## SeTeV (P3m1, #156)
r2SCAN+rVV10 results
minimum optical phonon frequency ω_min at the Γ point (imaginary modes negative): 93.21 cm-1

## Ga3Ir2Pd (P4/mmm, #123), +1.5% shear strain between [100] and [001]
DFT-PBEsol results
density of states within about 0.2 eV of the Fermi energy: 0.244 states/eV per atom
strain energy: 0.408 meV atom⁻¹
shear component of the stress tensor: 0.725 GPa

## HfTe (P-6m2, #187), at 2 GPa
rev-vdW-DF2 results
density of states within about 0.2 eV of the Fermi energy: 0.125 states/eV per atom

## HfZrSbP (R3m)
MS-B86bl results
ΔEf: -1.06 eV atom⁻¹

## As4Ba2Co3Ir (C222, #21)
BLYP results
remark: doubtful: it includes the strain energy of another functional's geometry
mixing energy relative to BaIr2As2 and BaCo2As2 in the I4/mmm structure: -15.79 meV atom⁻¹

## MnPd5 (P-62m, #189)
DFT-PBEsol results
remark: not the ground state
compression modulus: 184 GPa

## LaN2OTa (Fmm2, #42)
DFT-PBEsol results
remark: without LO-TO splitting
highest optical phonon frequency at Γ: 903 cm-1

## GeNO2Sc (Imma, #74)
DFT-r2SCAN results
effective mass of electrons: 0.91 m_0

## Hf2Se6Ti (C2/m, #12)
r2SCAN+rVV10 results
ρ_calc: 6.687 g/cm3
average nearest-neighbour interatomic distance: 2.609 Å
lattice parameter a: 13.89 Å
cell length b: 3.693 Å
c-axis length: 8.879 Å
conventional unit cell angle β: 106.6 °

## Nb2Ru3Ti (P4/mmm, #123)
DFT (LDA) results
density of states within about 0.2 eV of the Fermi energy: 0.992 states/eV per atom

## Ba2CuO6Se (Fm-3m, #225)
DFT (LDA) results
density of states within about 0.2 eV of the Fermi energy: 0.620 states/eV per atom
largest local spin magnetic moment μ_spin: 0.000 μB

## La2SeSHF (P3m1), 1 + 1 superlattice
SevenNet-l3i5 (machine-learned potential) results
elastic Debye temperature θD: 314.1 K

## HgPtTi (P4/nmm, #129)
DFT (LDA) results
theoretical band gap Eg: 0.00 eV

## chalcopyrite As2CdGe
DFT-r2SCAN results
lattice parameter a: 5.981 Å
c-axis length: 11.30 Å
ρ_calc: 5.503 g/cm3
average nearest-neighbour interatomic distance: 2.496 Å
expt.: a = 5.943, c = 11.217 Å (chalcopyrite, 298 K), density 5.6 g/cm³ (chalcopyrite, 298 K, crystalline)

## KTlInNbTe4 (I222)
DFT-HSE06 results
theoretical band gap Eg: 1.52 eV

## MoNbV4 (F-43m, #216)
DFT-r2SCAN results
mean atomic volume: 14.6 Å3/atom

## InNi2Ta (Fm-3m, #225)
DFT-HSE06 results
minimum optical phonon frequency ω_min at the Γ point (imaginary modes negative): 148.2 cm-1

## N2Sn2Sr (R-3m, #166)
rev-vdW-DF2 results
effective mass of electrons: 0.15 m_0

## Ba2InNSr (P4/mmm, #123)
DFT-PBEsol results
compression modulus: 34 GPa

## BaAg2SnS4 (I222), -2.4% uniaxial strain along [010]
DFT-PBEsol results
mean atomic volume: 24.0 Å3/atom
expt.: unstrained BaAg2SnS4 (I222): volume 24.78 Å³/atom (diffraction)

## GeSi11 (Pmm2, #25)
DFT-r2SCAN results
speed of sound (longitudinal, polycrystalline): 8.471 km s⁻¹
S-wave velocity of the polycrystalline material: 5.128 km s⁻¹
elastic Debye temperature θD: 618.5 K

## NbRu2Ta3W2 (Pmm2, #25)
DFT-PBEsol results
ΔEf: -0.25 eV atom⁻¹

## 4H-Ag (P63/mmc), -1% biaxial strain in the (0001) plane
MN12-SX results
density of states within about 0.2 eV of the Fermi energy: 0.242 states/eV per atom
Fermi velocity averaged over the Fermi surface: 15.59 10⁵ m/s

## cristobalite-type BPO4 (I-4), at 8 GPa
PET-OMAD-S (machine-learned potential) results
C44: 84.02 GPa
Poisson's ratio νH in the Hill approximation: 0.194
speed of sound (longitudinal, polycrystalline): 7.589 km s⁻¹
S-wave velocity of the polycrystalline material: 4.677 km s⁻¹
elastic Debye temperature θD: 726.4 K

## In4N2PSb (Pm, #6)
DFT-HSE06 results
mean atomic volume: 21.5 Å3/atom

## NV (P-62m, #189)
DFT-PBEsol results
remark: without LO-TO splitting
highest optical phonon frequency at Γ: 737 cm-1

## O3Pb4S (Pm, #6)
DFT-HSE06 results
theoretical band gap Eg: 2.06 eV

## cubic inverse perovskite Ca3OSi
DFT-PBEsol results
maximum zone-centre vibrational frequency of the computational cell: 394.8 cm-1

## LaSc3 (Cmmm, #65)
DFT-PBEsol results
remark: without LO-TO splitting
highest optical phonon frequency at Γ: 190 cm-1

## C4NbTa2Ti (Pmm2, #25)
DFT-PBEsol results
theoretical band gap Eg: 0.00 eV

## Ag2CuMo2 (I4mm, #107)
DFT-r2SCAN results
minimum optical phonon frequency ω_min at the Γ point (imaginary modes negative): 78.10 cm-1

## TaMoW2 (P2/m)
DFT-r2SCAN results
ΔEf: -0.09 eV atom⁻¹